First-principles data

| Formula | Space group | System | Method | V/N [Å^3/atom] | measured |
|---|---|---|---|---|---|
| PtPd₃Ge₂Si₂ | Amm2, no. 38 | - | MACE-MPA-0 (machine-learned potential) | 15 | - |
| ordered Ba₀.₅Sr₀.₅Hf₀.₅Zr₀.₅O₃ | Pmmm, no. 47 | - | vdW-DF2 | 15 | - |
| Pt | Fm-3m | - | GFN1-xTB (tight binding) | 17 | volume = 15.09 Å³/atom (diffraction) |
| TaNbC2 | C2/m | - | GGA-PBE | 11 | - |
| ordered PtGe₀.₅Si₀.₅ | P2₁/m, no. 11 | - | MACE-MPA-0 (machine-learned potential) | 16 | - |
| ordered Ga₀.₅In₁.₅O₃ | Cm, no. 8 | - | PET-OMAD-S (machine-learned potential) | 12 | - |
| Cu₂CoSnSe₄ | Fmm2, no. 42 | uniaxial strain ε = -3% along [001] | GGA-PBEsol | 22 | unstrained Cu2CoSnSe4 (I-42m): volume = 22.72 Å³/atom (diffraction) |
| NdTi2Co10 | Immm | - | GGA-PBE | 13 | - |